Simulation summary

## tetragonal Fe2B [I4/mcm], at 8 GPa
LAK results
density of states within about 0.2 eV of the Fermi energy: 0.425 states/eV per atom
spin polarization ratio near the Fermi energy: -52.03 %
largest atomic spin magnetic moment: 2.518 μB
expt.: Fe2B (tetragonal CuAl2-type, I4/mcm) at ambient pressure: ordered moment 1.9 μB (for Fe)

## PtPdSi$_4$ [P4/mmm]
OFR2 results
density of states within about 0.2 eV of the Fermi energy: 0.316 states/eV per atom

## B19 TiAu [Pmma], -3% biaxial strain in the (100) plane, other dimensions held
TPSS results
density of states within about 0.2 eV of the Fermi energy: 0.875 states/eV per atom
mean magnitude of the group velocity on the Fermi surface: 3.205 10⁵ m/s
spin polarization ratio near the Fermi energy: 13.45 %
largest atomic spin magnetic moment: 0.667 μB
expt.: unstrained TiAu (orthorhombic Pmma): ordered moment 0.15 μB (for Ti, neutron diffraction)

## β-Sn
TPSS results
density of states within about 0.2 eV of the Fermi energy: 0.480 states/eV per atom
mean magnitude of the group velocity on the Fermi surface: 12.69 10⁵ m/s

## CaAuInGa [C2/m], under 3 GPa
HSE12 results
density of states within about 0.2 eV of the Fermi energy: 0.222 states/eV per atom

## CrAu$_2$ [P6$_3$/mmc]
PBEsol+SOC results
remark: not the ground state
density of states within about 0.2 eV of the Fermi energy: 0.935 states/eV per atom
largest atomic spin magnetic moment: 3.283 μB
largest orbital moment magnitude on any atom: 0.029 μB

## tetragonal SrCuO$_2$, under uniaxial strain of +0.75% in the [100] direction
hybrid DFT (HSE06) results
density of states within about 0.2 eV of the Fermi energy: 0.141 states/eV per atom
E$_{strain}$: 0.398 meV/atom
uniaxial stress (+ tensile, − compressive): 1.277 GPa

## CsCl-type RhIn [Pm$\bar{3}$m], under biaxial strain of -1% in the (001) plane
r2SCAN+rVV10 results
density of states within about 0.2 eV of the Fermi energy: 0.424 states/eV per atom
mean magnitude of the group velocity on the Fermi surface: 5.217 10⁵ m/s
E$_{strain}$: -1.583 meV/atom
average in-plane stress (tensile positive): 0.872 GPa

## TiMoS$_3$Se [P3m1]
DFT (LDA) results
density of states within about 0.2 eV of the Fermi energy: 0.373 states/eV per atom

## Sc$_2$MoSi$_5$ [I4mm]
MS-PBEl results
density of states within about 0.2 eV of the Fermi energy: 0.510 states/eV per atom

## Ir$_3$In$_2$Al [P4/mmm], under biaxial strain of +1.2% in the (001) plane
DFT (r2SCAN) results
density of states within about 0.2 eV of the Fermi energy: 0.307 states/eV per atom
E$_{strain}$: 3.509 meV/atom
average in-plane stress (tensile positive): 3.090 GPa

## Ta4W3Al [Pmmm]
SOGGA results
density of states within about 0.2 eV of the Fermi energy: 0.529 states/eV per atom

## Zr$_3$Sb$_2$ [R$\bar{3}$m]
DFT (r2SCAN) results
density of states within about 0.2 eV of the Fermi energy: 0.868 states/eV per atom

## Ni$_6$InSb [P$\bar{6}$m2]
PBEsol+SOC results
density of states within about 0.2 eV of the Fermi energy: 0.693 states/eV per atom

## Cu3Ir4Pb2 [P-3m1]
hybrid DFT (HSE06) results
density of states within about 0.2 eV of the Fermi energy: 0.400 states/eV per atom

## 3R-NbS$_2$, under biaxial strain of +1% in the (0001) plane
rVV10 results
density of states within about 0.2 eV of the Fermi energy: 1.040 states/eV per atom
mean magnitude of the group velocity on the Fermi surface: 1.986 10⁵ m/s
E$_{strain}$: 2.900 meV/atom
average in-plane stress (tensile positive): 2.163 GPa